Computed values

| formula | space group | system | functional | remark | result | observed |
|---|---|---|---|---|---|---|
| C₂CuN₂Se₂ | C2/m, #12 | pressurized to 0.5 GPa | HSE06+D3(BJ) | doubtful | largest single-site spin moment (m_max) 0.383 Bohr magnetons | - |
| CdGa4As4Se | R3m | - | DFT-HSE06 | - | computed bandgap 1.19 eV | - |
| rosiaite-type NiSb₂O₆ | - | pressurized to 4.5 GPa | DFT-HSE06 | - | largest single-site spin moment (m_max) 1.772 Bohr magnetons | NiSb2O6 (P42/mnm) at ambient pressure: ordered moment 1.6 μB (for Ni, 1.5 K, neutron powder diffraction) |
| Ni₂AgCu₅ | Pmm2, #25 | - | DFT-r2SCAN | - | maximum distance from Ag to its first-shell neighbors 2.788 Å | - |
| Pt5NiAs | P4/mmm | - | optB88-vdW | - | net spin moment 0.00 Bohr magnetons per atom | - |
| Hf2Si3Ge | Amm2 | - | PET-OMAD-S (machine-learned potential) | - | formation enthalpy -0.63 eV per atom | - |
| Nb₃MoC₄ | R-3m, #166 | - | BEEF-vdW | - | mean density of states in a window of roughly ±0.2 eV centred on E_F 0.418 states/eV per atom | - |
| CaAuAs | P-6m2, #187 | - | DFT-HSE06 | - | formation enthalpy -0.90 eV per atom | - |
| CsAcSe2 | P63/mmc | - | SCAN+rVV10 | - | conduction-band effective mass 0.54 m_0 | - |
| C₆N₄ | P2₁/c, #14 | - | r2SCAN+D3(BJ) | - | Voigt–Reuss–Hill shear modulus 5.14 GPa; aggregate Young's modulus Y (VRH) 13.05 GPa; VRH Poisson's ratio 0.270 | - |
| LaNiGa₅ | P4/mmm, #123 | - | SevenNet-0 (machine-learned potential) | without LO-TO splitting | highest phonon wavenumber at q = 0 (without LO–TO splitting) 206 cm⁻¹ | - |
| B5PAs3Sb | R3m | -0.5% biaxial strain in the (0001) plane | GFN1-xTB (tight binding) | - | computed smallest direct gap 1.540 eV | - |
| MgIn₂AlSn₂ | Ibam, #72 | - | DFT-HSE06 | - | computed bandgap 0.00 eV | - |
| Pb2NiO3F | P4/nmm | - | DFT-PBEsol | doubtful; without LO-TO splitting | highest phonon wavenumber at q = 0 (without LO–TO splitting) 541 cm⁻¹ | - |
| BaSrTl₂I₆ | R3, #146 | +4.5% uniaxial deformation along [0001] | mBEEF | - | volume 52.4 Å³/atom | - |
| MoZrCN | P4mm, #99 | - | DFT-r2SCAN | doubtful: two programs disagree under PBEsol | R(589 nm) 53.76 %; k at 589 nm 3.098 | - |
| VWIn | P3m1, #156 | - | MACE-MPA-0 (machine-learned potential) | - | bulk elastic modulus 183 GPa | - |
| KLi₂AcBi₂ | P-3m1, #164 | - | SevenNet-0 (machine-learned potential) | - | formation enthalpy -0.66 eV per atom | - |
| Ga4SiC4 | P63mc | - | DFT-HSE06 | - | lattice parameter along the a axis 3.298 Å; lattice constant c 22.66 Å; ρ 5.525 g/cm3; average nearest-neighbor distance 1.964 Å; shortest center-to-vertex distance in the C coordination polyhedron 1.882 Å; maximum distance from C to its first-shell neighbors 2.166 Å | - |
| In₂Cu₂BiSb | P-4m2, #115 | pressurized to 4 GPa | sX-LDA | doubtful: the k-mesh, or the interpolation on it, may be too coarse | mean density of states in a window of roughly ±0.2 eV centred on E_F 0.358 states/eV per atom | - |
| Ce₂PdIn₈ | P4/mmm, #123 | pressurized to 1 GPa | DFT-PBEsol | - | ΔV/V_0 -1.345 % | - |
| Mg₅SnS₅Se | Pm, #6 | - | PET-OMat-S (machine-learned potential) | - | bulk elastic modulus 66 GPa | - |
| Mn₂PbAl | P4/mmm, #123 | - | HLE17 | doubtful: the cells may differ in a second way, such as a distortion that only some of them made, so their differences needn't come from the stated change | net spin moment 1.80 Bohr magnetons per atom | - |
| PtNiF₂ | R-3m, #166 | - | r2SCAN+rVV10 | - | formation enthalpy -1.19 eV per atom | - |